SevenNet-0 (machine-learned potential) run on monoclinic Ga2S3 in Cc, +1.2% biaxial strain in the (001) plane finished: energy relative to the unstrained cell = 0.951 meV/atom, mean in-plane stress, positive in tension = 0.540 GPa
r2SCAN+SOC run on YTaSb in #129 finished: volume = 23.2 Å³ per atom
PBEsol run on PbGe8C in #160 finished: lowest optical phonon at the zone centre (negative if imaginary) = 27.92 cm⁻¹
PET-OMat-S (machine-learned potential) run on Ti2Ru4NiAl3 in P4mm (remark: without LO-TO splitting) finished: highest zone-center phonon = 369 cm⁻¹
HSE06 run on HfGeO4 in #12 finished: volume = 12.8 Å³ per atom; vs expt.: HfGeO4 (I41/a): volume 10.34 Å³/atom (diffraction)
PBEsol on HSE06 bands with spin–orbit coupling run on BaCaAuSb in #216 finished: electron mobility at 300 K (mean over directions) = 352.6 cm²/(V s), hole mobility at 300 K (mean over directions) = 121.4 cm²/(V s)
MVS run on Cu2Al2S3Te in #5 finished: hole mass (harmonic mean over directions) = 0.641 m_e
HISS run on TaRh2Al in #123 (remark: without LO-TO splitting) finished: highest zone-center phonon = 354 cm⁻¹
MACE-MPA-0 (machine-learned potential) run on GdCuOSe in #129, [100] axis strained uniaxially by +0.75% finished: volume = 17.2 Å³ per atom
LDA run on NaBa2TlI6 in #146 (remark: doubtful: it includes the strain energy of another functional's geometry) finished: formation energy = -1.67 eV per atom
rev-vdW-DF2 run on Zr4Fe4AlGa in C2/m finished: density of states within about 0.4 eV of the Fermi level = 0.911 states/eV per atom
PBEsol run on calcium titanate-type MgAl2O4, [100] axis strained uniaxially by +2.25% finished: volume = 8.7 Å³ per atom; vs expt.: unstrained MgAl2O4 (Fd-3m): volume 9.87 Å³/atom (diffraction)
HSE06 run on TaPtSi in #186 finished: volume = 15.3 Å³ per atom
PBEsol run on RbKCl2F2 in #63 finished: mean electronic relative permittivity = 2.655, long-wavelength refractive index (mean over directions) = 1.629
r2SCAN run on Rb2InBiI6 in #148, (11-20) biaxial strain, ε = -2.4% finished: lowest optical phonon at the zone centre (negative if imaginary) = 14.36 cm⁻¹
WC run on HfTi2PtAu2Al3 in #38 finished: density of states within about 0.2 eV of the Fermi level = 0.458 states/eV per atom
HISS run on LiCu3 in #25, using the PdCu3 cell parameters finished: computed band gap = 0.00 eV
r2SCAN+D3(BJ)-ATM run on Al2Se5 in #87, (001) biaxial strain, ε = +1% (remark: without LO-TO splitting) finished: highest zone-center phonon = 419 cm⁻¹
r2SCAN run on tetragonal scheelite BiVO4 in #88, +3% (110) biaxial strain, out-of-plane dimension fixed finished: static dielectric constant = 100.3; vs expt.: unstrained BiVO4 (C2/c): static permittivity 68 (polycrystal, microwave measurement at 5 GHz)
PBEsol run on ZrBiSe in #71 finished: elastic Debye temperature = 182.3 K
N12 run on Cd2OSe in P3m1, at 1 GPa finished: volume = 21.5 Å³ per atom
HSEsol+SOC run on Sr2Ir2InSi in #99 finished: density of states within about 0.2 eV of the Fermi level = 0.386 states/eV per atom
HISS+SOC run on GeSb2Se4 in #166, P = 1 GPa finished: computed band gap = 0.30 eV
HSE06 run on ordered Sc0.5In0.5N in #156 finished: computed band gap = 2.44 eV
PBEsol+D3(BJ) run on BaZnO2 in Cmcm, +1% biaxial strain in the (010) plane finished: energy relative to the unstrained cell = 1.701 meV/atom, mean in-plane stress, positive in tension = 1.753 GPa
r2SCAN-L run on Be2SnSiAs4 in #82 finished: formation energy = -0.23 eV per atom
r2SCAN+D3(BJ) run on V2Pt2S6TeSe in #8 finished: density = 6.289 g/cm³, mean distance to the nearest neighbour = 2.357 Å, lattice constant a = 11.50 Å, lattice constant b = 7.029 Å, lattice constant c = 7.924 Å, β of the conventional cell = 132.7 °
HSE06 run on BaMgGe in #62 finished: computed smallest direct gap = 0.374 eV
PBEsol run on NaNS3 in #167 finished: density = 2.426 g/cm³, mean distance to the nearest neighbour = 1.912 Å, lattice constant a = 6.750 Å, mean distance from the S site to its first shell of neighbours = 1.683 Å
HSE06 run on V3Te4 in #176 finished: formation energy = -0.42 eV per atom
r2SCAN run on KCdSbBr3Cl3 in #1 finished: volume = 33.2 Å³ per atom
r2SCAN run on AgCa2GaSe4 in I-42m finished: electron effective mass = 0.23 electron masses